DFT results

At the PBE level, AgFeO₂ [Pna2₁] shows a net moment of 0.00 μB per atom. According to r²SCAN+rVV10, Nb4SiN2S [P-6m2] has a net moment of 0.00 μB per atom. At the PBE level, DyIr₂B [P6₂22] (remark: 4f moments left out) shows a net moment of 0.00 μB per atom. According to r²SCAN+U, K₂NiPdF₆ [P4/nbm] has a net moment of 0.00 μB per atom. At the PBE level, Na₅InO₄ [Pmmn] shows a net moment of 0.00 μB per atom. According to PBE, LuTa₄B₅ [Cmcm] has a net moment of 0.00 μB per atom. At the r2SCAN level, Cu₂MnO₄ [P2₁] shows a net moment of 0.00 μB per atom. According to rev-vdW-DF2, AgAuF₄ [P4/mbm] has a net moment of 0.00 μB per atom. According to r2SCAN, KRuF₆ [R-3] has a net moment of 0.00 μB per atom. According to r2SCAN, Cr₃VS₆ [Imm2] has a net moment of 1.10 μB per atom. Measurements on V0.25Cr0.75S1.5 (alloy, R-3) find a saturation moment per atom of 0.092 μB (5 K, SQUID). At the PBE level, Ru3Rh5 [Cmmm] shows a net moment of 0.00 μB per atom. According to r2SCAN, Ni₃N [R-3c] has a net moment of 0.00 μB per atom. According to r2SCAN, Cs₂CaNiBr₆ [P-6m2] has a net moment of 0.00 μB per atom. According to r2SCAN, Mg2Cd3Pb4 [I4/mmm] has a net moment of 0.00 μB per atom. At the r2SCAN level, CrNiP [Pnma] shows a net moment of 1.00 μB per atom. As measured, CrNiP (Pnma) has a net moment of 0.272 μB/atom (with 9.7% by weight of a second CrNiP phase, at 4.2 K, from an Arrott plot of magnetisation, on a polycrystal). According to HSE06+D3, BI₃ [P6₃/mmc] has a net moment of 0.00 μB per atom. At the r2SCAN level, Mn₇Rh₃ [I4₁md] shows a net moment of 0.00 μB per atom. According to r²SCAN+rVV10, CsTaS3 [P63mc] has a net moment of 0.00 μB per atom. According to r2SCAN, Rb₃Ir₄Te₈ [P2/m] has a net moment of 0.00 μB per atom. According to r2SCAN, NaPd₈ [I4/mmm] (remark: the magnetic order is undecided) has a net moment of 0.06 μB per atom. According to r2SCAN, Cs₂AgCdCl₆ [I4/mmm] has a net moment of 0.00 μB per atom. According to r2SCAN, Na₂CuFe₃O₈ [C2/m] (remark: the magnetic order is undecided) has a net moment of 0.36 μB per atom. At the PBE level, La3US4 [Cmmm] shows a net moment of 0.00 μB per atom. According to PBE, Ta4W4Os [C2/m] has a net moment of 0.00 μB per atom. At the r2SCAN level, Lu₃Ni₃Bi₄ [I-43d] shows a net moment of 0.00 μB per atom. At the r²SCAN+rVV10 level, AlPNCl₅ [P-1] shows a net moment of 0.00 μB per atom. At the PBE level, Ta₄VB₄ [Immm] shows a net moment of 0.00 μB per atom. According to r²SCAN+U, NiCr₂O₇ [C2] has a net moment of 0.00 μB per atom. At the r²SCAN+rVV10 level, PoI₄ [C2/c] shows a net moment of 0.00 μB per atom. According to r²SCAN+rVV10, TiFeRu₄Sn₂ [I4₁/amd] has a net moment of 0.52 μB per atom. At the r2SCAN level, Zr₄CdGa₂ [Cmmm] shows a net moment of 0.00 μB per atom. According to PBE, Cs₂AgMoCl₆ [Fm-3m] has a net moment of 0.00 μB per atom.